Computed values

[PBEsol] tetragonal HfNi₄ (No. 87): mean atomic volume = 12.2 Å^3/atom
[r2SCAN+rVV10] rhombohedral CrSb₃Se₈ (No. 166): mean atomic volume = 25.4 Å^3/atom
[r2SCAN] inverse perovskite Sc₃InN: mean atomic volume = 17.8 Å^3/atom [measured: volume = 17.60 Å³/atom (diffraction)]
[r2SCAN+rVV10] orthorhombic V₃CrRh₂₀ (No. 42): mean atomic volume = 13.4 Å^3/atom
[HSE06] ThNF (R-3m): mean atomic volume = 15.6 Å^3/atom
[PBEsol] monoclinic La₂Pd₂AlGa₃Ge₂ (No. 5) (remark: doubtful: it relaxed to a cell whose proportions differ from the given one's by over 8%): mean atomic volume = 19.2 Å^3/atom
[PBEsol] tetragonal Ru₂Pt₂CuAgAl₁₂ (No. 107): mean atomic volume = 17.2 Å^3/atom
[r2SCAN] orthorhombic ScWO₄ (No. 65): mean atomic volume = 11.6 Å^3/atom
[PET-OMat-S (machine-learned potential)] orthorhombic La₃As₂S (No. 71): mean atomic volume = 28.3 Å^3/atom
[SCAN+rVV10] tetragonal RbKZrCl₆ (No. 82): mean atomic volume = 27.7 Å^3/atom
[PET-OMat-S (machine-learned potential)] monoclinic Sr₂Ag₂In (No. 15): mean atomic volume = 29.3 Å^3/atom
[PBEsol] monoclinic WRuNi₂Si₅ (No. 5): mean atomic volume = 14.1 Å^3/atom
[r2SCAN] NbMoPtAl5 (Pmm2): mean atomic volume = 15.3 Å^3/atom
[MACE-MPA-0 (machine-learned potential)] monoclinic UCrO₄ (No. 14): mean atomic volume = 12.9 Å^3/atom [measured: UCrO4 (Pbcn): volume = 12.09 Å³/atom (diffraction)]
[PET-OMAD-S (machine-learned potential)] orthorhombic PdPt₃Cu₂Al₂ (No. 42): mean atomic volume = 13.6 Å^3/atom
[r2SCAN] monoclinic KAlS₂ (No. 15): mean atomic volume = 26.7 Å^3/atom